Compound  Space group  System  Theory  Remark  Theoretical band-gap energy [eV]  expt.
RbCsBr₂F₂  I4mm  (110) slab, 11.8 Å film  HISS  -  4.64  -
Nb₂ZrC₂  -  (100) film, about 10 Å thick (on the ordered crystal's own axes), with Si for the outermost C  HISS  -  0.00  -
In₄PtSc₅  P4/mmm  (110) slab, 9.2 Å film  HSE12s  -  0.00  -
Fe3Pd5  P4/mmm  (110) surface, 3.8 Å film  HSE06  -  0.00  -
Sn₂Zn₂SiGeO₁₀  C2  -  HSE06  -  4.11  -
Ga₃La  C2/m  (010) slab, 10.6 Å film  r²SCAN+SOC  -  0.00  -
PuOF  P4/nmm  (100) surface, 5.9 Å film  HISS  doubtful  2.55  -
Ni₇Co₂Fe₃  C2  -  HSE06  -  0.00  -
ZnRh₃Hf₄  I4/mmm  (100) slab, 6.9 Å film  r2SCAN  -  0.00  -
MgPd2Ga  Fm-3m  (110) surface, 6.5 Å film  PBEsol  -  0.00  -
CaHSBr  P6₃mc  (112̄0) slab, 8.7 Å film  r2SCAN  -  4.71  -
Ag₂Ge₄As₅P  P1  -  PBEsol  -  0.00  -
Zn₄Hg₂Cd₂Se₇S  Pm  -  ωB97X  -  5.32  -
CuNiLa₂O₆  R3̄  (112̄0) slab, 8.2 Å film  HSE06  -  0.00  -
Al₃NiMn₂  P4/mmm  (110) slab, 7.8 Å film  HISS  -  0.00  -
SnAg₂Y₂  P4/mbm  (100) slab, 3.8 Å film  PBEsol  -  0.00  -
Cu₉Ag  Cmmm  (100) slab, 3.6 Å film  r²SCAN+SOC  -  0.00  -
Pt₂CoGe₄  C2/m  (110) slab, 9.5 Å film  HSE12  -  0.00  -
VHf₃S₂Se₆  Cm  sheet, 2 layers  r²SCAN+D3(BJ)-ATM  -  0.00  -
TeSePtS₆  Cm  -  HSE06+D3  -  1.16  -
NiLaO₃  C2/c  (010) slab, 8.2 Å film  PBEsol  -  0.00  bulk NiLaO3 (R-3c): band gap = 0 eV (a metal, no gap)
Pd₈Fe  I4/mmm  -  HSE06  -  0.00  -
Al₂VTi  P4/mmm  (110) slab, 7.7 Å film  r2SCAN  -  0.00  -
SbAsTe3  C2/m  sheet, 2 layers  r²SCAN+D4  -  0.44  -